DFT-HSE06 run on Ca4Se2BrCl3 (Cm) finished: calculated smallest direct gap = 4.386 eV
DD-r²SCANH run on Sn2Ge2STe2Se (Pm) finished: calculated smallest direct gap = 1.001 eV
DFT-PBEsol run on YCuSnS3 (Ama2) finished: calculated smallest direct gap = 1.502 eV
DFT-PBEsol run on KRb3Sr4Bi4 (I4mm) finished: calculated smallest direct gap = 0.678 eV
PBEsol+U run on stannite-type CuMn2InSe4 (I-42m) finished: calculated smallest direct gap = 1.002 eV
DSH run on LaRbO2 (R3m), on the lattice of CsLaO2 finished: calculated smallest direct gap = 6.020 eV
evGW0@PBEsol run on GaAl4As4Bi (I-4m2) finished: calculated smallest direct gap = 1.258 eV
HISS run on AlAsO4 (F-43m) finished: calculated smallest direct gap = 7.322 eV
r²SCAN+rVV10 run on moganite (SiO2) (C2/c), +3% biaxial strain in the (100) plane, other dimensions held finished: calculated smallest direct gap = 6.636 eV; vs experiment: unstrained SiO2 (P42/mnm): optical gap = 8.75 eV (single crystal, 290 K, optical absorption threshold)
HISS run on Ta2Li2SeS3 (P3m1), +1.5% uniaxial strain along [1-100], other dimensions held finished: calculated smallest direct gap = 1.676 eV
HISS+SOC run on Al3Ga2InSb6 (P3m1) finished: calculated smallest direct gap = 0.647 eV, hole mass (harmonic mean over directions) = 0.167 m_e
PBEsol+D3(BJ) run on BeTe (P42/mnm) finished: calculated smallest direct gap = 2.184 eV; vs experiment: BeTe (F-43m): smallest direct gap = 4.1 eV (298 K)
rVV10 run on SnAl2Se (I-42d), +1% biaxial strain in the (110) plane finished: calculated smallest direct gap = 0.778 eV
DFT-HSE06 run on BiLaRb2S4 (P2/m) finished: calculated smallest direct gap = 2.902 eV, hole mass (harmonic mean over directions) = 0.664 m_e
DFT-HSE06 run on Al2AsSb (P3m1), -1% biaxial strain in the (0001) plane finished: calculated smallest direct gap = 1.042 eV
HISS+SOC run on Ga4Te3Se (P3m1) finished: calculated smallest direct gap = 1.239 eV
DFT-PBEsol run on BAl4As4Sb (I-4m2), +1.5% shear strain between [100] and [001] finished: calculated smallest direct gap = 0.338 eV
GW (G0W0@r²SCAN) run on Ag2SiSeTe2 (Cmc21) finished: calculated smallest direct gap = 1.397 eV
DFT-HSE06 run on KBrCl2 (R-3m) finished: calculated smallest direct gap = 4.006 eV
GLLB-SC run on Na2TaBiO6 (R3), +1.6% biaxial strain in the (0001) plane finished: calculated smallest direct gap = 3.074 eV
HISS+SOC run on Ga2Na2OSe3 (C2) finished: calculated smallest direct gap = 3.444 eV
HISS run on Sr2As2O2Te3 (C2/m) finished: calculated smallest direct gap = 1.550 eV, hole mass (harmonic mean over directions) = 0.216 m_e
DFT-PBEsol run on CsClF6 (R-3m), -2% uniaxial strain along [11-20] finished: calculated smallest direct gap = 3.405 eV
B3PW91 run on wolframite TaInO4 (P2/c) finished: calculated smallest direct gap = 5.706 eV
DFT-HSE06 run on SnSi4O9 (C2) finished: calculated smallest direct gap = 4.574 eV, hole mass (harmonic mean over directions) = 2.761 m_e
DFT-HSE06 run on Ga5InP3Sb3 (P3m1), -3% biaxial strain in the (11-20) plane, other dimensions held finished: calculated smallest direct gap = 0.261 eV
r²SCAN0 run on InAlO3 (R3m) finished: calculated smallest direct gap = 5.298 eV
PBEsol+D3(BJ)-ATM+SOC run on IrSF (P3m1), at 2 GPa finished: calculated smallest direct gap = 1.370 eV
DFT-HSE06 run on trigonal AgC2N3 (P3121), +2.25% shear strain between [0001] and [11-20] finished: calculated smallest direct gap = 4.663 eV
r²SCAN+rVV10 run on ZnAgCuSiSTe3 (P1), +1.6% biaxial strain in the (001) plane, other dimensions held finished: calculated smallest direct gap = 0.490 eV
DFT-HSE06 run on Li3HF2 (Immm) finished: calculated smallest direct gap = 7.362 eV
HSE06+D3(BJ) run on GaIn3Se2S2 (R3m), +3% uniaxial strain along [11-20] finished: calculated smallest direct gap = 1.263 eV, energy relative to the unstrained cell = 5.019 meV/atom, uniaxial stress, positive in tension = 2.063 GPa